CuGe$_2$Pb$_3$O$_6$ (P4mm, tetragonal) by hybrid DFT (HSE06) (remark: doubtful: a missing or small moment may come from starting with too little spin, or none) → magnetic moment 0.0 μ_B/atom
WSSe (Cm), +1.6% biaxial strain in the (100) plane, other dimensions held by DFT (LDA) → calculated direct gap E$_g$,dir 1.440 eV; vs lab value: WSSe (alloy, P63/mmc): optical gap 1.77 eV (1 layer, micro-photoluminescence peak)
BaMoS$_4$ (I4$_1$/a, tetragonal), -3% strain applied along the [001] axis by AM05 → calculated E$_g$ 1.1 eV
Fe3Co4PtNi4 (Pmm2) by vdW-DF-C09 → magnetic moment 1.4 μ_B/atom
Ge$_2$FeTaO$_6$ (P4/mmm, tetragonal) by DFT (PBEsol) → average DOS within approximately ±0.2 eV of the Fermi level 0.434 states/eV per atom, spin polarization around the Fermi energy -74.46 %, maximum local spin moment 2.167 Bohr magnetons
FeCoPt (C2/m, monoclinic), +2% biaxial strain parallel to (100) by DFT (LDA) → magnetic moment 1.5 μ_B/atom
Sr$_2$TiVO$_6$ (P4/mmm, tetragonal), -0.8% biaxial strain parallel to (100) by DFT (PBE) → lattice parameter c 3.867 Å, density ρ 5.210 g/cm3, mean nearest-neighbour distance 2.094 Å, min. Sr–1NN distance 2.743 Å, longest Sr bond length in the first coordination shell 2.779 Å, lattice strain perpendicular to the (100) planes 0.504 %
TiMo (R-3m) by DFT (PBEsol) → atomic volume 16 Å³/atom